Sr₂CdAs₂ (space group Cmc2₁, orthorhombic) | HSE06 | calculated band gap: 1.2 eV
LiC₅O₄NH₈ (space group P1, triclinic) | DD-r²SCANH | calculated band gap: 9.4 eV
Zn5TeSe4 (space group I-4m2) | DD-r²SCANH with spin-orbit coupling | calculated band gap: 2.3 eV
CuInS₂ (space group Pna2₁, orthorhombic) | HSE06 | calculated band gap: 1.3 eV [measured: CuInS2 (chalcopyrite, I-42d): band gap 1.53 eV (single crystal, 300 K, spectroscopic ellipsometry)]
Mg8GaSb7F40 (space group P1) | HSE06 | calculated band gap: 5.7 eV
Ag2CdSiS4 (space group I-42m) | an optimally tuned hybrid with spin-orbit coupling | calculated band gap: 2.5 eV [measured: Ag2CdSiS4 (Pmn21): band gap 2.56 eV (powder, diffuse reflectance)]
Hf₃ZrO₈ (space group P1, triclinic) | G0W0 with spin-orbit coupling | calculated band gap: 6.2 eV
HfZr3O8 (space group P-1) | DD-r²SCANH with spin-orbit coupling | calculated band gap: 6.0 eV
Zn2SeO5 (space group C2/c) | HSE06 | calculated band gap: 2.6 eV
KZnAs (space group P4/nmm, tetragonal) | HSE06 | calculated band gap: 0.8 eV
tetradymite-type Bi₂Te₂Se | HSE06 | calculated band gap: 0.6 eV [measured: band gap 0.29 eV (maximum of Bi2Te3-Bi2Se3 solid solutions, near this composition)]
Mg₃Al₄Ir(HPO₄)₄(PO₄)₄·8H₂O (space group P1, triclinic) | HSE06 | calculated band gap: 3.5 eV
Hf₄CN (space group I4₁md, tetragonal), spin polarisation off | r2SCAN | calculated band gap: 0.0 eV
InGaSeS (space group R3m, rhombohedral) | G0W0 with spin-orbit coupling | calculated band gap: 2.0 eV
betaII-Li₂ZnSiO₄ | HSE06 | calculated band gap: 5.8 eV
CaBi₂O₅ (space group Pbca, orthorhombic) | r2SCAN | calculated band gap: 1.0 eV
chalcopyrite AgAlSe₂ | DD-r²SCANH with spin-orbit coupling | calculated band gap: 2.7 eV [measured: band gap 2.55 eV]
LaPd₂Pt₃ (space group P6/mmm, hexagonal) | revTPSS | calculated band gap: 0.0 eV
Na₂Mn₃O₇ (space group P1̄, triclinic) | r²SCAN+U | calculated band gap: 2.1 eV
rhombohedral BaCeO₃ (space group R3̄c, rhombohedral) | HSE06 | calculated band gap: 4.1 eV [measured: BaCeO3 (Pnma): optical gap 3.1 eV (powder, onset of absorption edge, air-annealed, optical transmission)]
Y₄Al₂O₉ (space group P2₁/c, monoclinic) | HSE06 | calculated band gap: 6.0 eV
BaInF₅ (space group P2₁2₁2₁, orthorhombic) | HSE06 | calculated band gap: 6.5 eV
KZn4P3 (space group R-3m) | r2SCAN | calculated band gap: 0.7 eV
Zn8Ta15MoN32 (space group P1) | r2SCAN | calculated band gap: 0.2 eV